DFT results

Task: estimate the DFT-r2SCAN result for W2IrB6 in C2/m (no spin).
Answer: bulk modulus K 310 GPa

In experiments on Li2CdSiO4 (Pnma), the volume is 11.11 Å³/atom (diffraction).
Q: What does DFT-r2SCAN give for Li2CdSiO4 in Pmn21, no. 31?
A: The average volume per atom is 10.9 Å^3/atom.

Q: What does DD-r2SCANH with spin-orbit coupling give for ThOF2 in P63/mmc?
A: The bandgap difference (lowest direct − fundamental, DD-r2SCANH) is 0.00 eV.

As measured, CrS (C2/c) has a density of 4.09 g/cm³ (monoclinic, theoretical density). As measured, CrS (phase not stated) has a cohesive energy of 824 kJ/mol (heats of formation).
Q: What does r2SCAN+rVV10 give for monoclinic CrS?
A: The density is 4.28 g cm⁻³, the ΔE vs. competing phases is 21 meV atom⁻¹ and the cohesion energy is 4.30 eV per atom.